Computed values

We ran DFT-LDA on Al2SnO5 (Cmcm) and found that its electron effective mass is 0.38 electron masses.
When WMo3Te8 (Imm2) is calculated with r2SCAN+rVV10, the formation energy is -0.25 eV per atom.
When Ta2W2Cu (I4/mmm) is calculated with DFT (r2SCAN), the density of states within about 0.2 eV of the Fermi level is 0.613 states/eV per atom, the Drude plasma energy (mean over directions) is 4.153 eV, the Drude plasma energy (in the basal plane) is 4.455 eV, the Drude plasma energy (along c) is 3.471 eV, the resistivity times mean free path, ρλ (mean over directions) is 12.71 10⁻¹⁶ Ω m² and the resistivity times mean free path, ρλ (in the basal plane) is 11.37 10⁻¹⁶ Ω m².
We ran LDA (VWN) on Ca4BiSeSI (I-4m2) and found that its computed band gap is 1.01 eV.
When SrMgZrPt2 (I-4m2) is calculated with hybrid DFT (HSE06), the elastic constant C33 is 141.7 GPa, the elastic constant C44 is 18.77 GPa, the Poisson's ratio (Hill average) is 0.359, the longitudinal speed of sound in a polycrystal is 3.768 km/s, the transverse speed of sound in a polycrystal is 1.768 km/s and the elastic Debye temperature is 209.1 K.
In the lab, CoSi (B20 cubic, P213) shows a highest zone-centre phonon of 423.4 cm⁻¹ (single crystal, 40 K, inelastic neutron scattering). We ran MACE-MPA-0 (machine-learned potential) on CsCl-type CoSi (remark: without LO-TO splitting) and found that its highest zone-center phonon is 296 cm⁻¹.
We ran r2SCAN+rVV10 on Ba3GeO5 (P-43m) and found that its volume is 18.9 Å³ per atom.
We ran DFT (PBEsol) on TaCuPtPd (I-4m2) and found that its density of states within about 0.2 eV of the Fermi level is 0.879 states/eV per atom, its mean Fermi velocity is 2.388 10⁵ m/s, its shear modulus (Hill average) is 65.99 GPa, its Young's modulus (Hill average) is 181.4 GPa, its elastic constant C11 is 295.6 GPa and its elastic constant C12 is 221.4 GPa.
When K2RbSc3Te6 (Cm) is calculated with hybrid DFT (HSE06), the computed band gap is 1.68 eV.
We ran BEEF-vdW on Hg3ZnS2Te2 (Pmm2) and found that its volume is 30.7 Å³ per atom.
When Sc2MnRu3Si4 (C222) is calculated with DFT (r2SCAN), the density of states within about 0.4 eV of the Fermi level is 0.520 states/eV per atom, the spin polarisation near the Fermi level is -8.64 %, the highest zone-centre vibration of the computed cell is 470.7 cm⁻¹, the largest spin moment on one atom is 3.053 μB and the energy of mixing from ScMn2Si2 and ScRu2Si2 in the I4/mmm structure is 16.45 meV/atom.
When GaAl3As2Sb2 (P3m1) (+3.38% shear strain between [0001] and [11-20]) is calculated with DFT (PBEsol) (remark: without LO-TO splitting), the highest zone-center phonon is 353 cm⁻¹.
When ZnHg4Se4Te (I-4m2) is calculated with hybrid DFT (HSE06), the computed band gap is 0.00 eV.
We ran mTASK on Cs2SrPb2Se2S2 (C2/m) and found that its computed smallest direct gap is 2.600 eV.
When AlBN2 (Cm) (at 4.5 GPa) is calculated with r2SCAN+rVV10, the longest distance from N to its first shell of neighbours is 1.502 Å and the change in volume is -1.961 %.
We ran DFT (PBEsol) on Pd4Zn2GaSn (P4/mmm) and found that its bulk modulus is 158 GPa.